r2SCAN with spin–orbit coupling gives LaYS3 [Pnma] a band gap E_g including spin-orbit coupling (r2SCAN) of 1.19 eV. In the lab, LaYS3 (P21/m) shows a band gap of 2.0 eV (at an unstated temperature).

r2SCAN with spin–orbit coupling predicts that Rb3NaAu2Bi2 [Pm] has a band gap E_g including spin-orbit coupling (r2SCAN) of 0.65 eV.